Calculated properties

Ga4As3Bi (space group P-43m); DFT-HSE06; calculated lowest direct bandgap: 0.225 eV
SnNb2O6 (space group C2/c), -3.6% uniaxial strain along [100]; MS-PBEl; calculated lowest direct bandgap: 1.885 eV
calcium tungstate (CaWO₄) (space group No. 13), (100)-plane biaxial strain: +0.8%; DFT-HSE06; calculated lowest direct bandgap: 5.088 eV
copper aluminum diselenide (CuAlSe₂) (space group No. 194); DFT (LDA); calculated lowest direct bandgap: 1.076 eV [observed: CuAlSe2 (I-42d): band gap = 2.6 eV]
Sn2TiSiO6 (space group R3); DFT-HSE06; calculated lowest direct bandgap: 2.503 eV; orientationally averaged effective hole mass (harmonic average): 0.418 m_e
SnZnTe₂ (space group No. 156); DFT-HSE06; calculated lowest direct bandgap: 0.744 eV
Y₂S₂Te (space group No. 71); DFT-HSE06; calculated lowest direct bandgap: 2.899 eV
SrSb₂SnO₆ (space group No. 146), uniaxial [0001] strain of +4.5%, laterally clamped; DFT-HSE06; calculated lowest direct bandgap: 4.414 eV
AlBN₂ (space group No. 31); WC; calculated lowest direct bandgap: 4.548 eV
BiInS₃ (space group No. 11), (010)-plane biaxial strain: -1.6%; DD-RSH-CAM; calculated lowest direct bandgap: 2.367 eV [observed: BiInS3 (Pnma): band gap = 1.3 eV (film, 500 nm, optical absorption)]
PbZn₃SSe₃ (space group No. 156); DFT-PBEsol; calculated lowest direct bandgap: 1.224 eV
YSc₅WO₁₂ (space group No. 1); DFT-HSE06; calculated lowest direct bandgap: 4.776 eV
Zr3SSe5 (space group P3m1), +2% biaxial strain in the (0001) plane; HSE06+D3(BJ); calculated lowest direct bandgap: 1.365 eV; E_strain: 8.529 meV atom⁻¹; average in-plane stress (σxx + σyy)/2 (tensile > 0): 2.831 GPa
Mg₃NP (space group No. 221); DFT (LDA); calculated lowest direct bandgap: 1.694 eV
RbPbTlBr₆ (space group No. 149), (112̄0)-plane biaxial strain: +1.5%; GW (G₀W₀@r²SCAN); calculated lowest direct bandgap: 3.633 eV
InAl₂P₃ (space group No. 156), at a pressure of 1 GPa; DFT (LDA); calculated lowest direct bandgap: 1.743 eV